Benchmark for K2TeO4 (Pnma)

### Volume
| source | value | notes |
|---|---|---|
| r²SCAN | 19.37 Å³/atom | calculated |
| lab | 18.52 Å³/atom | diffraction |